Calculated properties

## MgZr(SO4)3 [R3c]
r²SCAN results
maximum Pockels coefficient r_max: 2.74 pm/V
max. electro-optic FOM (n³r): 11.3 pm/V
max. EO figure of merit n³r/ε_r (ε_r parallel to the field): 1.56 pm/V

## magnesium chromium vanadium oxide Mg14CrVO16 [No. 47]
r2SCAN+U results
remark: has imaginary modes
frequency of the most unstable phonon mode: -482 cm⁻¹
high-frequency edge of the phonon DOS: 705 cm⁻¹
highest longitudinal-optic mode frequency at the Brillouin zone centre: 703 cm⁻¹

## calcium molybdenum oxide CaMoO3 [No. 62]
r2SCAN+U results
percent change in lattice parameter a per 1% change in volume: 0.26
Δb/b (%) per 1% ΔV/V: 0.34
Δc/c_0 in percent at a ΔV/V_0 of 1%: 0.40

## AgCuZnSnTe4 [I-4], at 300 K
r2SCAN+rVV10 results
cubic anharmonicity of the forces at classical thermal amplitudes as a percentage of the harmonic term: 23
percent 4-phonon contribution to τ⁻¹ of heat-carrying phonons: 23
wave-like tunneling share of κ_L in percent: 2

## zinc molybdenum oxide Zn2Mo3O8 [No. 186]
r2SCAN and r2SCAN+U results
maximum Pockels coefficient r_max: 3.93 pm/V
max. electro-optic FOM (n³r): 55.5 pm/V
max. EO figure of merit n³r/ε_r (ε_r parallel to the field): 4.68 pm/V

## ScTaSi2O8 [No. 119]
r²SCAN results
remark: without LO-TO splitting
highest-frequency Γ mode without LO–TO splitting: 1049 cm⁻¹

## A-type gadolinium oxide
r²SCAN results
remark: without LO-TO splitting
highest-frequency Γ mode without LO–TO splitting: 475 cm⁻¹
measured: Gd2O3 (Ia-3): highest zone-centre phonon = 569 cm⁻¹ (powder, Raman)

## P2TeSe6 [No. 146]
HSE06 + spin-orbit coupling results
intrinsic thermopower at 900 K: 318 μV/K

## BaSrAg2As2 [P-3m1], electrons
r2SCAN + spin-orbit coupling results
remark: The undoped crystal's own electrons and holes change the coefficient by 10 μV/K or more up to 10¹⁹ per cm³ at 600 K and up to 10¹⁹ at 900 K, and the second set's often at heavier doping and lower temperature too. Those values, of which some even have their sign reversed, hang on the gap, and on giving electrons and holes the same relaxation time. r2SCAN usually makes a gap too narrow. HSE06 gives these bands a gap of 0.52 eV
S (600 K, doping 1e+18 cm⁻³): -160 μV/K
S (600 K, doping 1e+19 cm⁻³): -369 μV/K
S (600 K, doping 1e+20 cm⁻³): -241 μV/K
S (600 K, doping 1e+21 cm⁻³): -98 μV/K

## CaPd3Ti4O12 [Im-3], electrons
HSE06 + spin-orbit coupling results
S (900 K, doping 1e+18 cm⁻³): -827 μV/K
S (900 K, doping 1e+19 cm⁻³): -629 μV/K
S (900 K, doping 1e+20 cm⁻³): -431 μV/K
S (900 K, doping 1e+21 cm⁻³): -236 μV/K

## AuIrS2 [P63/mmc], at 600 K
r²SCAN results
κ_L ∥ a (within one 100 nm grain): 9.3 W/(m·K)
lattice thermal conductivity κ_L of an individual 100 nm crystallite along the b axis: 9.3 W/(m·K)
κ_L along c in a single 100 nm grain: 10 W/(m·K)

## BaSnSi2O6 [No. 63]
r²SCAN results
root-mean-square displacement of barium atoms along a at 298 K: 0.088 Å
RMS atomic displacement (Ba, b axis, 298 K): 0.088 Å
√⟨u_c²⟩ of Ba at 298 K: 0.082 Å
root-mean-square displacement of tin atoms along a at 298 K: 0.076 Å
RMS atomic displacement (Sn, b axis, 298 K): 0.078 Å
√⟨u_c²⟩ of Sn at 298 K: 0.083 Å